Calculated properties

Calculations on Fe3Co3Pt2 (Fmmm) (-2.25% biaxial strain in the (010) plane) with EAM (force field) yield a mean atomic volume of 11.7 A^3/atom.

Calculations on La2Cr2C3 (C2/m) with optPBE-vdW yield a mean atomic volume of 14.9 A^3/atom.

With EAM (force field), we obtain for TaNi7 (Fm-3m) a mean atomic volume of 11.4 A^3/atom.

Calculations on C20H14N2O8 (P-1) (under 4 GPa pressure) with rVV10 yield a mean atomic volume of 8.3 A^3/atom. In experiments on C20H14N2O8 (P-1) at ambient pressure, the volume is 9.84 Å³/atom (296 K, diffraction).